Calculations on 87R-SiC (-0.75% uniaxial strain along [1-100]) with DFT (r2SCAN) yield a volume of 10.3 Å³ per atom. As measured, unstrained SiC (R3m) has a volume of 10.34 Å³/atom (diffraction). Calculations on TiWRu3Co3 (space group P-4m2, No. 115) (+2% biaxial strain in the (100) plane) with DFT-PBEsol yield a volume of 12.7 Å³ per atom.